Q: What does hybrid DFT (HSE06) give for ScBeCH [#186]?
A: The theoretical energy gap is 0.00 eV.

Task: estimate the r2SCAN+rVV10 result for Cu<sub>2</sub>AuAsS<sub>4</sub>(114) [#121].
Answer: surface energy γ 0.46 J/m^2

Q: What does DFT (r2SCAN) give for BaIrTe<sub>3</sub> [#62]?
A: The volume is 30.7 Å^3/atom.

Q: What does r2SCAN+U give for YNiNbO<sub>5</sub> [#7]?
A: The total magnetic moment per atom is 0.00 Bohr magnetons per atom.

Q: What does hybrid DFT (HSE06) give for elemental silicon?
A: The volume is 20.1 Å^3/atom.
When Si (Fd-3m) is measured, the volume is 20.02 Å³/atom (300 K, diffraction).

Task: estimate the hybrid DFT (HSE06) result for BiOsO<sub>4</sub> [#15].
Answer: theoretical smallest direct gap 1.82 eV

Task: estimate the DFT (r2SCAN) result for Hf<sub>2</sub>Ta<sub>4</sub>Co<sub>6</sub>Si [#166].
Answer: theoretical density 13.52 g/cm^3, decomposition energy (negative if stable) 62 meV atom⁻¹, cohesive energy per atom 6.28 eV/atom and density of states at the Fermi energy 0.59 per eV per atom

Q: What does DFT (r2SCAN) give for NiGa2ZrN4 [R-3m]?
A: The volume is 11.4 Å^3/atom.

Q: What does r2SCAN+U give for Mn<sub>2</sub>IrO<sub>6</sub> [#58]?
A: The E<sub>f</sub> is -1.56 eV/atom.

Q: What does r2SCAN+rVV10 give for CuCo<sub>2</sub>Se<sub>3</sub> [#12]?
A: The volume is 17.6 Å^3/atom.

Task: estimate the r2SCAN+rVV10 result for MgAu2S2 [I41/amd].
Answer: total magnetic moment per atom 0.00 Bohr magnetons per atom

Task: estimate the r2SCAN+rVV10 result for TiIr<sub>2</sub>O<sub>7</sub> [#65].
Answer: total magnetic moment per atom 0.00 Bohr magnetons per atom

Task: estimate the DFT (r2SCAN) result for Mg<sub>3</sub>Be<sub>2</sub>(CN<sub>2</sub>)<sub>5</sub> [#12].
Answer: total magnetic moment per atom 0.00 Bohr magnetons per atom

Q: What does DD-RSH-CAM with spin-orbit coupling give for Rb3SeS2 [Immm]?
A: The theoretical energy gap is 3.96 eV.

Task: estimate the r2SCAN+rVV10 result for RbMnP [#139].
Answer: total magnetic moment per atom 0.00 Bohr magnetons per atom

Task: estimate the hybrid DFT (HSE06) result for Fe<sub>3</sub>GaO<sub>6</sub> [#33].
Answer: total magnetic moment per atom 0.50 Bohr magnetons per atom

Q: What does DFT (r2SCAN) give for WC-type vanadium(III) nitride [#187]?
A: The theoretical density is 6.36 g/cm^3, the cohesive energy per atom is 6.09 eV/atom and the density of states at the Fermi energy is 0.102 per eV per atom.
When VN (B1 rock-salt, Fm-3m) is measured, the density is 6.04 g/cm³ (directly measured, not X-ray). When VN (rock-salt, Fm-3m) is measured, the cohesive energy is 6.25 eV per atom.

Task: estimate the r2SCAN+rVV10 result for ScSb<sub>3</sub>S<sub>6</sub> [#123].
Answer: E<sub>f</sub> -0.50 eV/atom

Q: What does DFT (r2SCAN) give for CoSnSi<sub>2</sub> [#11]?
A: The E<sub>f</sub> is -0.23 eV/atom.

Task: estimate the DFT (r2SCAN) result for MgTi<sub>4</sub>Mn<sub>2</sub>(10-11) [#166].
Answer: electron work function 3.59 eV

Q: What does DFT (r2SCAN) give for LiCa<sub>2</sub>NiN<sub>2</sub>(112) [#136] (remark: perhaps lowered by a distortion)?
A: The surface energy γ is 1.05 J/m^2.

Q: What does DFT (r2SCAN) give for KGe2N3 [Cmc21]?
A: The modulus of elasticity in shear is 88 GPa and the elastic modulus is 223 GPa.

Task: estimate the r2SCAN+rVV10 result for NbP<sub>2</sub>Se<sub>7</sub> [#64].
Answer: theoretical smallest direct gap 1.05 eV

Task: estimate the DFT (r2SCAN) result for Cu<sub>12</sub>Fe<sub>17</sub>RuO<sub>40</sub> [#2].
Answer: E<sub>f</sub> -1.31 eV/atom

Q: What does DFT (r2SCAN) give for Zn2TiWN4 [R3m]?
A: The volume is 10.5 Å^3/atom.

Task: estimate the DFT (r2SCAN) result for Zr<sub>3</sub>BN<sub>5</sub> [#62].
Answer: theoretical density 5.60 g/cm^3, decomposition energy (negative if stable) 56 meV atom⁻¹ and cohesive energy per atom 6.90 eV/atom

Q: What does DFT (r2SCAN) give for the (110) surface of double perovskite Cs2NaBiBr6 (remark: may be polar)?
A: The surface energy γ is 0.53 J/m^2.

Q: What does r2SCAN+rVV10 give for vacancy-ordered double perovskite cesium hexaiodoplatinate(IV)?
A: The theoretical density is 5.58 g/cm^3, the decomposition energy (negative if stable) is -77 meV atom⁻¹ and the cohesive energy per atom is 2.79 eV/atom.

Task: estimate the DFT (r2SCAN) result for Ca2CuTaO6 [P21/c].
Answer: volume 11.4 Å^3/atom

Q: What does DFT (r2SCAN) give for Sr3Ca2O5 [P21/m]?
A: The E<sub>f</sub> is -3.05 eV/atom.

Task: estimate the optB86b-vdW result for TlAuSe [#51].
Answer: total magnetic moment per atom 0.00 Bohr magnetons per atom

Task: estimate the r2SCAN+U result for MnHfO<sub>3</sub>(11-20) [#185].
Answer: IP 4.83 eV